CoNiAl (I4mm); PBEsol; average DOS within approximately ±0.2 eV of the Fermi level 1.427 states/eV per atom; mean magnitude of the group velocity on the Fermi surface 1.794 10⁵ m/s; spin polarisation in the vicinity of the Fermi level -55.71 %; GH 65.07 GPa; VRH-averaged elastic modulus E 174.8 GPa; elastic tensor component C11 225.7 GPa
C5H9NO3S (P1), at 4.5 GPa; rVV10; mean atomic volume 8 Å³/atom [experimental value: C5H9NO3S (P1) at ambient pressure: volume 9.70 Å³/atom (298 K, diffraction)]
fergusonite yttrium niobate (C2/c); PBEsol; mean atomic volume 12 Å³/atom [experimental value: volume 12.22 Å³/atom (diffraction)]
MnPt7 (I4/mmm); PET-OMat-S (machine-learned potential); elastic tensor component C44 79.33 GPa; Poisson's ratio νH in the Hill approximation 0.360; vL (polycrystal) 3.773 km s⁻¹; polycrystalline transverse sound velocity 1.764 km s⁻¹; ΘD (elastic) 237.7 K
YbFe2Ge2 (I4/mmm), spins alternating (001) planes; BLYP (remark: doubtful: it includes the strain energy of another functional's geometry); total energy with respect to the ferromagnetically initialised solution -17.18 meV per Fe atom
TlScSe2 (R-3m); r²SCAN; mean atomic volume 26 Å³/atom
InHg2AgSe2S2 (P1); r²SCAN; mean atomic volume 27 Å³/atom
PtHfO4 (Cmmm); RPA@r2SCAN (remark: doubtful: it includes the strain energy of another functional's geometry); E_form -2.1 eV per atom
CrTi2ScO6 (R3); r²SCAN (remark: doubtful); average DOS within approximately ±0.2 eV of the Fermi level 0.249 states/eV per atom; spin polarisation in the vicinity of the Fermi level -86.59 %; maximum site-projected spin moment 2.606 μB
D1a Ni4W; MACE-MPA-0 (machine-learned potential); elastic tensor component C44 133.2 GPa; Poisson's ratio νH in the Hill approximation 0.314; vL (polycrystal) 5.499 km s⁻¹; polycrystalline transverse sound velocity 2.863 km s⁻¹; ΘD (elastic) 419.4 K
LiP3O8 (C2/m); r²SCAN; theoretical energy gap 5.5 eV
ZrPt2Se6 (C2/m); rev-vdW-DF2; mean atomic volume 23 Å³/atom